Computed values

Q: What does GFN1-xTB (tight binding) give for cubic dititanium carbide (-3% biaxial strain in the (001) plane)?
A: The volume is 12.3 Å3/atom.

Q: What does PBE give for intermetallic WMoCo6 (P4/mmm, tetragonal) (remark: doubtful)?
A: The volume is 11.5 Å3/atom.

Q: What does PBE+D3(BJ) give for RbNaO8I2 (R3m, rhombohedral)?
A: The volume is 29.2 Å3/atom.

Task: estimate the MACE-MPA-0+D3(BJ) (machine-learned potential) result for Sc5GaN6 (scandium gallium nitride) (P4/mmm, tetragonal).
Answer: volume 11.0 Å3/atom

Q: What does PBEsol give for Ti2V4TaNbSi8 (Amm2, orthorhombic) (-0.8% uniaxial strain along [100])?
A: The volume is 14.0 Å3/atom.

Measurements on Li (Fm-3m) find a volume of 21.35 Å³/atom (diffraction).
Q: What does AM05 give for Li (Fm-3m)?
A: The volume is 20.1 Å3/atom.

Task: estimate the RPBE result for Ni4GeSi3 (R3) (-0.5% biaxial strain in the (11-20) plane).
Answer: volume 12.2 Å3/atom

Task: estimate the PBEsol result for Sr2ZrTiO6 (Fm-3m).
Answer: volume 12.9 Å3/atom

Task: estimate the GFN1-xTB (tight binding) result for Ge2Si3 (R-3m, rhombohedral) (+1.5% biaxial strain in the (11-20) plane).
Answer: volume 23.2 Å3/atom

Task: estimate the PBEsol result for AlGa3Sb3As (Cm).
Answer: volume 27.2 Å3/atom

Experiment gives unstrained TiO2 (P42/mnm) a volume of 10.41 Å³/atom (diffraction).
Q: What does PBE give for titania(B) (+2.4% uniaxial strain along [001])?
A: The volume is 12.3 Å3/atom.

Q: What does PET-MAD-S 1.6 (machine-learned potential) give for Cd3ZnS3Se (Pm) (+2.25% uniaxial strain along [010])?
A: The volume is 24.8 Å3/atom.

Task: estimate the PBE+D3(BJ) result for SbVSe4 (P-6m2, hexagonal) (+0.5% uniaxial strain along [11-20]).
Answer: volume 22.3 Å3/atom

Q: What does PET-MAD-S 1.6 (machine-learned potential) give for PbCd2SSe2 (P-3m1) (+2.4% biaxial strain in the (0001) plane)?
A: The volume is 24.6 Å3/atom.

Q: What does PBE give for Ba2TiSnO6 (barium titanium tin oxide) (Fm-3m, cubic) (+0.8% biaxial strain in the (001) plane)?
A: The volume is 14.1 Å3/atom.

Measurements on ZnTe (P63mc) find a volume of 27.59 Å³/atom (diffraction).
Q: What does PBE+SOC give for wurtzite ZnTe (P63mc)?
A: The volume is 29.4 Å3/atom.

Task: estimate the PET-MAD-S 1.6 (machine-learned potential) result for Li2FCl (P4/mmm, tetragonal).
Answer: volume 12.9 Å3/atom

Experiment gives YTaO4 (P2/c) a volume of 12.21 Å³/atom (diffraction).
Q: What does r2SCAN give for yttrium tantalate (P-4m2, tetragonal)?
A: The volume is 11.4 Å3/atom.

Task: estimate the LDA result for LaY2ScO6 (lanthanum yttrium scandium oxide) (R3, rhombohedral) (+2% uniaxial strain along [11-20]).
Answer: volume 13.6 Å3/atom

Q: What does CHGNet 0.3.0 (machine-learned potential) give for zinc thiogallate (P-42m, tetragonal)?
A: The volume is 22.0 Å3/atom.

When unstrained Cu3NbS4 (P-43m) is measured, the volume is 20.80 Å³/atom (294 K, diffraction).
Task: estimate the r2SCAN result for sulvanite copper niobium sulfide (-1% uniaxial strain along [001]).
Answer: volume 20.5 Å3/atom

Q: What does PBE+D3(BJ) give for ZrSeTe (P3m1, trigonal)?
A: The volume is 26.5 Å3/atom.

Q: What does rigid-ion Morse (force field) give for Ca2ZrTiO6 (calcium zirconium titanium oxide) (P4/mmm, tetragonal)?
A: The volume is 12.8 Å3/atom.

Q: What does SevenNet-l3i5 (machine-learned potential) give for TaNbP2 (Pc)?
A: The volume is 16.0 Å3/atom.

Experiment gives AgHgAsS3 (Cc) a volume of 21.86 Å³/atom (diffraction).
Q: What does MACE-MPA-0 (machine-learned potential) give for AgHgAsS3 (Cc, monoclinic)?
A: The volume is 23.7 Å3/atom.

Task: estimate the SCAN result for LuSbO4 (P2_12_12, orthorhombic).
Answer: volume 12.4 Å3/atom

Experimentally, WS2 (P63/mmc) has a volume of 17.68 Å³/atom (diffraction).
Task: estimate the vdW-DF-C09 result for tungstenite (tungsten disulphide) (P6_3/mmc, hexagonal).
Answer: volume 17.4 Å3/atom

Task: estimate the PBE result for LaLuO3 (P3m1) (+0.5% biaxial strain in the (0001) plane).
Answer: volume 14.9 Å3/atom

Q: What does PBE+rVV10L give for HfVMnOs (F-43m)?
A: The volume is 14.6 Å3/atom.

Task: estimate the PET-OMat-S (machine-learned potential) result for AlB2Sb3 (Cmc2_1, orthorhombic) (at 16 GPa).
Answer: volume 18.6 Å3/atom

Task: estimate the PET-MAD-S 1.6+D3(BJ) (machine-learned potential) result for W3MoSe12 (tungsten molybdenum selenide) (P4, tetragonal) (at 1 GPa).
Answer: volume 26.5 Å3/atom

Q: What does CHGNet 0.3.0 (machine-learned potential) give for TiVO4 (titanium vanadium oxide) (Cmmm, orthorhombic)?
A: The volume is 10.5 Å3/atom.